Simulation summary

chalcopyrite ZnGeAs2 (space group I-42d), (110) surface, 4.0 Å film by DFT (PBE) (remark: doubtful: it includes the strain energy of another functional's geometry) => surface energy γ 0.45 J/m^2
GaVC2 (space group P63mc) by DFT (PBEsol) => elastic stiffness constant C33 211.1 GPa, elastic stiffness constant C44 46.87 GPa, Voigt-Reuss-Hill Poisson ratio ν_VRH 0.351, longitudinal wave speed c_L in a polycrystal 7.038 km s⁻¹, polycrystalline shear wave velocity 3.367 km s⁻¹, θ_D from the mean sound velocity 492.2 K
Si4Sn3Ge (space group P-43m) by PET-OMAD-S (machine-learned potential) => atomic volume 25.4 Å³ per atom
HfZr5N6 (space group P-6m2) by DFT-LDA => density of states N(E) averaged over approximately E_F ± 0.4 eV 0.261 states/eV per atom
AgInBi (space group Imm2), (100) surface, 8.0 Å film by r2SCAN meta-GGA => E_vac − E_F 4.05 eV
BiAsN2F2 (space group C2/c), two-dimensional structure, 1L by PBE+D3(BJ) => ionization potential (IP) 6.05 eV
In2CS (space group P3m1) by DFT (PBEsol) => lowest zone-center optical phonon frequency (negative if imaginary) 64.97 cm-1
Si4Ge3C (space group P-42m), neutral Ge-on-Si antisite, under -3% of biaxial strain in the (001) plane, 32-atom cell, from the pure elements by DFT (PBEsol) => energy of formation 0.27 eV
HfZrS6, two-dimensional structure by DFT (PBE) => ionization potential (IP) 5.91 eV
Sn2Si2SO7 (space group Cm) by DFT-LDA => atomic volume 12.3 Å³ per atom
cubic perovskite BaZrO3, neutral point defect Li_i, pure-element reservoirs, 40-atom supercell by SCAN (remark: doubtful: it includes the strain energy of another functional's geometry) => energy of formation 1.67 eV
body-centered cubic Li(110), 7.3 Å thick by PBE+D3(BJ) => E_vac − E_F 3.57 eV [lab value: Li (bcc, Im-3m): work function = 2.9 eV (polycrystal, field emission)]
InGaAlN3(11-20) (space group P3m1), 6.5 Å thick by DFT (PBEsol) => EA 4.32 eV
rocksalt CdS, point defect Mn_Cd, 1 out of 16 by DFT (PBEsol) (remark: doubtful: the moment doesn't fit the electron count, so bands are partly filled on this k-mesh) => net μ_spin per cell 4.779 μ_B, maximum spin magnetic moment on a single atom 4.170 μ_B
TaMoCN (space group P3m1), point defect Sb_Ta (site 3 of 3), Sb doping level: 11.1% by r2SCAN meta-GGA => density of states N(E) averaged over approximately E_F ± 0.4 eV 0.336 states/eV per atom
LaB5P (space group P4mm) by DFT (PBE) => atomic volume 12.2 Å³ per atom
Al2CS (space group R-3m), neutral point defect V_S, pure-element reservoirs, 28-atom supercell by MACE-MPA-0 (machine-learned potential) => energy of formation 1.97 eV
Li2AgIn (space group F-43m) by r2SCAN meta-GGA => lattice parameter a 6.535 angstrom [lab value: a = 6.58 Å (X-ray powder diffraction)]
CdTeMoO6 (space group P-421m), two-dimensional structure, 1L by r2SCAN+D3(BJ) => theoretical band-gap energy 3.57 eV [lab value: bulk CdTeMoO6 (tetragonal, P-421m): band gap = 3.59 eV]
Ga3AsSb2(100) (space group I-4m2), 8.5 Å thick by SCAN (remark: doubtful: it includes the strain energy of another functional's geometry) => surface energy γ 0.60 J/m^2
reidite (ZrSiO4), (001) face, 5.3 Å thick by DFT (PBE) => ionization potential (IP) 7.33 eV
HfWO4 (space group Cmmm) by r2SCAN meta-GGA => density of states N(E) averaged over approximately E_F ± 0.2 eV 0.744 states/eV per atom
HfTi2TaSi8 (space group Pm), neutral Si vacancy (site 4 of 8), 24-atom cell, from the pure elements by SevenNet-0 (machine-learned potential) => energy of formation 1.09 eV
CaBi2 (space group Cmcm), (001) surface, 4.5 Å film by r2SCAN+rVV10 => E_vac − E_F 4.01 eV
In2AlAs2Sb (space group P3m1), point defect Te_Sb, at a (0001) biaxial strain of -1.6% (ordered structure's axes), site fraction 1/4 by DFT (PBEsol) => lattice parameter a 4.240 angstrom, lattice parameter c 10.77 angstrom, ⟨d_NN⟩ (dopant site, 4-fold coordination) 2.857 angstrom, relative change in volume per atom 0.680 %
InGa2PAs2 (space group P3m1), (11-20) surface, 6.2 Å film by PBE0 => ionization potential (IP) 5.84 eV
TiGe2O6(001) (space group C2), 11.7 Å thick by optB88-vdW => EA 5.16 eV
TiTaO4 (space group I41md), (110) surface, 9.5 Å film by DFT (PBE) => maximum spin magnetic moment on a single atom 0.655 μ_B
MgZnSe2 (space group R3m), (11-20) surface, 6.1 Å film by DFT-LDA => surface energy γ 0.56 J/m^2
Ga6AlAs6Sb (space group P1), neutral Al-on-Ga antisite (site 1 of 6), 28-atom cell by HSE06+D3(BJ) => theoretical largest eigenvalue gap in the neighborhood of the Fermi level 1.295 eV, theoretical gap between the highest occupied and lowest unoccupied levels 1.295 eV
GaSb(001) (space group Pa-3), 3.8 Å thick by DFT (PBE) => average nearest-neighbor distance ⟨d_NN⟩ 2.645 angstrom, height difference between the highest and lowest nuclei in the film 2.542 angstrom, shortest interatomic contact 2.645 angstrom
BaAu2 (space group P6/mmm), (11-20) surface, 7.2 Å film by DFT (PBEsol) => surface energy γ 0.74 J/m^2